Simulation summary

At the DFT-PBE level, ordered LuTa$_{0.5}$Nb$_{0.5}$O$_4$ [P2, No. 3] (-2.4% biaxial strain parallel to (010)) (remark: doubtful: the result may have an error that comes from the set-up or the analysis) shows an electron band mass of 4.26 mₑ.
At the PW91 level, a two-dimensional crystal of ordered SnSe$_{1.5}$S$_{0.5}$ shows a VBM depth below vacuum of 6.20 eV.
According to SevenNet-l3i5 (machine-learned potential), ScLuO$_3$ [R-3c, No. 167] has a formation energy per atom of -3.39 eV/atom.
According to DFT-r2SCAN, tetragonal germanium dioxide (remark: doubtful: it includes the strain energy of another functional's geometry) has a formation energy per atom of -1.82 eV/atom. As measured, it has a formation enthalpy of -580.1 kJ/mol (298.15 K).